According to SevenNet-l3i5 (machine-learned potential), TiNiGe2 (Pmn21) (-0.75% biaxial strain in the (001) plane) has a strain energy of 1.046 meV per atom and a ⟨σ∥⟩ (tension positive) of -1.491 GPa.
At the PET-MAD-S 1.6 (machine-learned potential) level, rutile TiO2 (P42/mnm) (at 4.5 GPa) shows a lowest zone-center optical phonon frequency (negative if imaginary) of -33.08 cm^-1.
According to PBE, trigonal CdZnO2 (P3m1) (under biaxial strain of +2.25% in the (0001) plane, other dimensions fixed) (remark: doubtful: the gap is so narrow that the bands may be crossed or inverted) has a calculated smallest valence-to-conduction band gap at the same k-point of 0.052 eV.
At the PBE level, hexagonal WRuO4 (P-6m2) (remark: doubtful: it includes the strain energy of another functional's geometry) shows an E_form of -1.1 eV per atom.
According to PBEsol, B1 SiC (ε_biax = +2% in the (001) plane) (remark: without LO-TO splitting) has a top zone-centre optical mode of 523 cm^-1. Measurements on unstrained SiC (3-layer polytype, F-43m) find a highest zone-centre phonon of 795 cm⁻¹ (Raman).
According to PBEsol, rhombohedral Mg4ZnO5 (R-3m) (uniaxial [0001] strain of -1%) has a strain energy of 0.987 meV per atom and a uniaxial stress (tension positive) of -3.101 GPa.
At the PET-MAD-S 1.6 (machine-learned potential) level, monoclinic Nb2Ta3C5 (C2/m) (remark: without LO-TO splitting) shows a top zone-centre optical mode of 592 cm^-1.
At the GFN1-xTB (tight binding) level, 2H-SiGe shows a G_VRH of 37.98 GPa, a VRH Young's modulus of 97.60 GPa, a relative total energy (P3m1 phase taken as zero) of 14.54 meV per atom, a polycrystalline Poisson's ratio ν (Hill average) of 0.285 and a theoretical Vickers hardness (Hv, empirical model) of 5.735 GPa.
According to PBE, tetragonal NbTiO4 (I-4m2) has a volume per atom of 13 Å³/atom.
According to MACE-MPA-0+D3(BJ) (machine-learned potential), trigonal Ga3Sc2AlPN5 (P3) (ε_biax = +3% in the (11-20) plane) has a volume per atom of 14 Å³/atom.
At the PBEsol level, orthorhombic Ba2SiO4 (Pnma) (ε_biax = -0.75% in the (010) plane) shows a largest Ba–ligand distance in the first coordination shell of 2.810 Å and an out-of-plane strain normal to (010) of 0.653 %.
At the PET-MAD-S 1.6 (machine-learned potential) level, PtBi2 (P-3m1) (started as P-3m1) shows an E_form of -0.2 eV per atom.